{"formula": "PbHgSeTe", "sg": "Pmm2", "xc": "PET-OMAD-S (machine-learned potential)", "V/N [A^3/atom]": 36.6}
{"formula": "cubic intermetallic YZrCo4", "sg": "F-43m, cubic", "case": "at 15 GPa", "xc": "DFT (PBEsol)", "V/N [A^3/atom]": 12.7}
{"formula": "hexagonal indium monotelluride", "sg": "P6_3/mmc, hexagonal", "case": "+1.5% uniaxial strain along [11-20]", "lab value": "unstrained InTe (Fm-3m): volume = 29.22 Å³/atom (diffraction)", "xc": "PBE+D3(BJ)", "V/N [A^3/atom]": 35.7}
{"formula": "orthorhombic ordered GaP0.6As0.4", "sg": "Imm2, orthorhombic", "xc": "DFT (PBEsol)", "V/N [A^3/atom]": 21.1}
{"formula": "hexagonal intermetallic CoTiSn", "sg": "P6_3/mmc, hexagonal", "lab value": "CoTiSn (F-43m): volume = 18.08 Å³/atom (diffraction)", "xc": "PET-OMAD-S (machine-learned potential)", "V/N [A^3/atom]": 15.0}
{"formula": "orthorhombic KBiHf2O6 (potassium bismuth hafnium oxide)", "sg": "Pmm2, orthorhombic", "case": "at 7.5 GPa", "xc": "DFT (PBEsol)", "V/N [A^3/atom]": 13.3}
{"formula": "tetragonal TaVO5 (tantalum vanadium oxide)", "sg": "I4mm, tetragonal", "lab value": "TaVO5 (Pnma): volume = 16.19 Å³/atom (diffraction)", "xc": "DFT (PBE)", "V/N [A^3/atom]": 17.2}
{"formula": "In2GaAlP4", "sg": "R3m", "case": "-1.2% uniaxial strain along [11-20]", "xc": "GFN1-xTB (tight binding)", "V/N [A^3/atom]": 23.8}